## SnGeSi₄O₁₂ in C2, no. 5
TPSS results
effective mass of electrons: 0.65 m_0

## Ge₂SSe in P2₁/m, no. 11
optB86b-vdW results
remark: doubtful
effective mass of electrons: 0.27 m_0

## CdGa₂S₄ in C2, no. 5
WC results
effective mass of electrons: 0.21 m_0
measured: CdGa2S4 (I-4): electron mass 0.21 m_e (single crystal, along c, 10 K, analysis of measured exciton spectra)

## Al5GaN6 in P31m
LDA results
effective mass of electrons: 0.30 m_0

## YScTa2O8 in P2
TPSS results
remark: doubtful
effective mass of electrons: 1.90 m_0

## Bi₄S₃Te₃ in Cm, no. 8
PBEsol results
remark: doubtful
effective mass of electrons: 0.40 m_0

## In₃Al₄GaAs₈ in Amm2, no. 38
LDA results
effective mass of electrons: 0.06 m_0

## GaTe in R3m, no. 160, 2D sheet, 2L
LDA results
effective mass of electrons: 0.25 m_0

## In₃SbS₄ in I4̄3m, no. 217
WC results
effective mass of electrons: 0.32 m_0

## SrCaPbTiO₆ in I4̄, no. 82
LDA+U results
effective mass of electrons: 0.41 m_0

## GeSb2Se4 in R3m
r2SCAN+rVV10 results
remark: doubtful
effective mass of electrons: 0.18 m_0

## BaSrCa₂Ti₄O₁₂ in I4/mmm, no. 139
PBEsol results
effective mass of electrons: 0.55 m_0

## HfZrGe₂O₈ in I4̄m2, no. 119
PBEsol results
effective mass of electrons: 0.49 m_0

## Sn₂BiSb₃Te₈ in Cm, no. 8, 2D sheet, 1L
rev-vdW-DF2 results
effective mass of electrons: 0.10 m_0

## La₂TaNbO₈ in P2, no. 3
TPSS results
effective mass of electrons: 2.26 m_0

## Bi₂SeSCl₂ in Pmc2₁, no. 26
LDA results
effective mass of electrons: 0.39 m_0